DFT results

When a Ti(Ta) center in MoSi2-type TaNi2 (x_Ti = 20%) is calculated with r2SCAN, the electronic DOS in a window of about ±0.4 eV centered on the Fermi energy is 0.420 states/eV per atom. When an O(N) center (next to 3 Sc and 3 Y) in N3 Sc2 Y1 in No. 164 (1 out of 12) is calculated with PBEsol, the electronic DOS in a window of about ±0.4 eV centered on the Fermi energy is 0.086 states/eV per atom. We ran PBEsol on a neutral V(Si) center (site 1 of 5) in Ge1 Si7 Ti8 in No. 10 (periodic cell with 32 atoms) and found that its electronic DOS in a window of about ±0.4 eV centered on the Fermi energy is 0.671 states/eV per atom. When a neutral V(W) center in C11b tungsten silicide (-2.4% biaxial strain in the (001) plane, 27-atom supercell) is calculated with PBE, the electronic DOS in a window of about ±0.4 eV centered on the Fermi energy is 0.176 states/eV per atom. We ran rev-vdW-DF2 on a neutral S(W) center (site 1 of 3) in S7 Se1 Ta1 W3 in No. 156 (periodic cell with 36 atoms) and found that its electronic DOS in a window of about ±0.4 eV centered on the Fermi energy is 0.266 states/eV per atom. We ran PBE on Li2 N2 Pb1 Sr1 in No. 69 and found that its electronic DOS in a window of about ±0.4 eV centered on the Fermi energy is 0.156 states/eV per atom and its highest Γ-point phonon frequency of the simulation cell is 666.0 cm^-1. When Co1 Mn1 P1 in No. 189 is calculated with LDA (remark: doubtful: the average over energy may be far from the value at the Fermi level itself, and can even change the other way), the electronic DOS in a window of about ±0.4 eV centered on the Fermi energy is 0.804 states/eV per atom and the spin polarization near the Fermi level is -18.20 %. When the (11-20) surface of nickeline (NiAs) in P63/mmc (9.1 Å film) is calculated with PBE, the electronic DOS in a window of about ±0.4 eV centered on the Fermi energy is 0.583 states/eV per atom. When a neutral N vacancy (next to 3 Nb and 3 Ti) in Ti2NbMoN4 in P-3m1 (32-atom cell) is calculated with rev-vdW-DF2, the electronic DOS in a window of about ±0.4 eV centered on the Fermi energy is 0.593 states/eV per atom. We ran r2SCAN on Ta2WN3 in R32 and found that its electronic DOS in a window of about ±0.4 eV centered on the Fermi energy is 0.314 states/eV per atom. When a Ta(Zr) center in Si2 Ti1 Zr1 in No. 11 (x_Ta = 25%) is calculated with PBEsol, the electronic DOS in a window of about ±0.4 eV centered on the Fermi energy is 0.370 states/eV per atom. We ran r2SCAN on a B(C) center (next to 1 Nb, 4 Ta and 1 Ti) in C4 Nb1 Ta2 Ti1 in No. 65 (x_B = 6.25%) and found that its electronic DOS in a window of about ±0.4 eV centered on the Fermi energy is 0.302 states/eV per atom. When a Zr(Hf) center (next to 6 N) in C1 Hf2 N3 Ti2 in No. 160 (x_Zr = 12.5%) is calculated with SCAN, the electronic DOS in a window of about ±0.4 eV centered on the Fermi energy is 0.333 states/eV per atom. When a Sb(S) center (site 2 of 2) in Pt3 S2 Se4 in No. 156 (1 out of 8) is calculated with optB88-vdW (remark: doubtful: the average over energy may be far from the value at the Fermi level itself, and can even change the other way), the electronic DOS in a window of about ±0.4 eV centered on the Fermi energy is 0.231 states/eV per atom. When an Al(Si) center (site 1 of 8) in Nb1 Si4 Ta1 in No. 3 (x_Al = 4.17%) is calculated with PBEsol, the electronic DOS in a window of about ±0.4 eV centered on the Fermi energy is 0.310 states/eV per atom. When a Si(Sb) center in CuPt-ordered In2AsSb in No. 160 (1 out of 7) is calculated with PBE, the electronic DOS in a window of about ±0.4 eV centered on the Fermi energy is 0.152 states/eV per atom. We ran r2SCAN on an In(Pd) center in fcc palladium (1 out of 27) and found that its electronic DOS in a window of about ±0.4 eV centered on the Fermi energy is 1.506 states/eV per atom. We ran GFN1-xTB (tight binding) on Ga1 Nb4 Se8 in No. 216 and found that its electronic DOS in a window of about ±0.4 eV centered on the Fermi energy is 0.952 states/eV per atom. We ran WC on a Sn(Ge) center (site 2 of 2) in C3 Ge2 Pb1 in No. 156 (1 out of 8) and found that its electronic DOS in a window of about ±0.4 eV centered on the Fermi energy is 0.164 states/eV per atom. When a neutral O(i) center in N2 Nb1 Ta1 in No. 187 (periodic cell with 36 atoms) is calculated with RPBE, the electronic DOS in a window of about ±0.4 eV centered on the Fermi energy is 0.074 states/eV per atom. When a F(N) center in C1 N1 Ti2 in No. 166 (1 out of 7) is calculated with PBEsol, the electronic DOS in a window of about ±0.4 eV centered on the Fermi energy is 0.326 states/eV per atom. We ran PBE on As1 Cd1 Pd5 in No. 123 and found that its electronic DOS in a window of about ±0.4 eV centered on the Fermi energy is 0.382 states/eV per atom. We ran PBEsol on a neutral Pt-on-Al antisite (10-fold site) in PtCuAl4 in R-3m (24-atom cell) and found that its electronic DOS in a window of about ±0.4 eV centered on the Fermi energy is 0.357 states/eV per atom. We ran rev-vdW-DF2 on alpha-argentic fluoride and found that its electronic DOS in a window of about ±0.4 eV centered on the Fermi energy is 0.558 states/eV per atom. When a Zr(Nb) center in N6 Nb1 Ti5 in No. 164 (1 out of 4) is calculated with PBEsol, the electronic DOS in a window of about ±0.4 eV centered on the Fermi energy is 0.409 states/eV per atom. We ran LDA on a neutral V(N) center in As1 In3 N1 P1 in No. 156 (periodic cell with 24 atoms) and found that its electronic DOS in a window of about ±0.4 eV centered on the Fermi energy is 0.203 states/eV per atom. We ran rev-vdW-DF2 on a Mo(Ta) center in Co6 Nb1 Ta1 in No. 225 (1 out of 4) and found that its electronic DOS in a window of about ±0.4 eV centered on the Fermi energy is 0.987 states/eV per atom. When L10 FeNi in No. 123 is calculated with rSCAN, the electronic DOS in a window of about ±0.4 eV centered on the Fermi energy is 0.571 states/eV per atom, the spin polarization near the Fermi level is -55.44 % and the maximum atom-resolved spin moment is 2.855 μ_B. In the lab, FeNi (alloy, Fm-3m) shows an ordered moment of 2.6 μB (for Fe, neutron diffuse scattering). We ran r²SCAN+rVV10 on Pb1 Ta3 in No. 223 (remark: doubtful) and found that its electronic DOS in a window of about ±0.4 eV centered on the Fermi energy is 0.814 states/eV per atom. When Mo1 N2 Ti1 in No. 187 is calculated with r2SCAN, the electronic DOS in a window of about ±0.4 eV centered on the Fermi energy is 0.446 states/eV per atom. We ran PBE on Zr2N in P42/mnm and found that its electronic DOS in a window of about ±0.4 eV centered on the Fermi energy is 0.516 states/eV per atom. We ran WC on a neutral V(Si) center (site 2 of 4) in C2 Ge1 Si3 in No. 25 (periodic cell with 24 atoms) and found that its electronic DOS in a window of about ±0.4 eV centered on the Fermi energy is 0.185 states/eV per atom.